Calculated properties

optB88-vdW gives Y3Rh3In2 intermetallic [P63/mcm] an electronic density of states near the Fermi level (within about 0.4 eV) of 0.661 states/eV per atom.
HSE gives Ag1 B1 O2 [C2/m] a calculated widest band gap in the vicinity of the Fermi level of 3.246 eV and a calculated energy separation between the highest filled and lowest empty states of 3.246 eV.
GGA-PBEsol gives a cadmium substitutional on copper (Cd_Cu) in CuInHfSe4 (copper indium hafnium selenide) [Imma] (1 out of 4) a ΔE_sub of -0.3 eV.
GGA-PBEsol gives the (0 0 1) surface plane of Ge1 Si5 [P2/c] (4.1 Å thick hydrogen-passivated film) a CBM depth below vacuum of 3.1 eV.
PBEsol+SOC gives As1 Ni2 O6 Sc1 [R3] a highest spin moment of any atom of 1.415 μB and a largest absolute orbital contribution to an atom's magnetic moment of 0.122 μB.
HSE12s predicts that Ge5 S2 Se2 Te1 [Cm] has a calculated widest band gap in the vicinity of the Fermi level of 0.341 eV and a calculated energy separation between the highest filled and lowest empty states of 0.341 eV.
r²SCAN+rVV10 gives a silicon substitutional on ruthenium (Si_Ru) in RuAl2 intermetallic [I4/mmm] (1 out of 9) a ΔE_sub of 4.0 eV.
BEEF-vdW predicts that MnAu3 [I4/mmm] has a magnetic moment per atom of 1.1 Bohr magnetons per atom.
r²SCAN gives the (1 0 0) surface plane of Ti3Al intermetallic [I4/mmm] (5.9 Å slab) a work function φ of 3.8 eV.
r²SCAN+rVV10 predicts that a neutral tellurium vacancy (V_Te) (site 5 of 6) in Mo4 S1 Se1 Te6 [Cm] (24 atoms per supercell, pure elements as reference) has a formation energy E_f of 2.7 eV.
GGA-PBEsol predicts that Nb3V8Ru intermetallic [R3m] has an elastic modulus C33 of 301.4 GPa, an elastic modulus C44 of 71.64 GPa and a Voigt-Reuss-Hill Poisson ratio ν_VRH of 0.345.
DFT-LDA predicts that Pt3Ni2Au intermetallic [P4/mmm] (remark: doubtful: it includes the strain energy of another functional's geometry) has an E_f of 0.0 eV per atom.
GGA-PBEsol gives cubic SrTiO3 [Pm-3m] a volume per atom of 12 A^3/atom. Experimentally, SrTiO3 (Pm-3m) has a volume of 11.85 Å³/atom (diffraction).
r²SCAN+rVV10 gives Bi6 S1 Sb4 Se1 [C2/m] an electronic density of states near the Fermi level (within about 0.4 eV) of 0.452 states/eV per atom.
GGA-PBEsol predicts that the (1 0 1) surface plane of Ir3Si (iridium silicide) [I4/mcm] (4.4 Å slab) has an electronic density of states near the Fermi level (within about 0.2 eV) of 1.095 states/eV per atom.
HISS predicts that the (0 1 0) surface plane of Ag1 Cu1 Ge1 Se3 [Cc] (12.1 Å slab) has a calculated smallest valence-to-conduction band gap at the same k-point of 1.249 eV.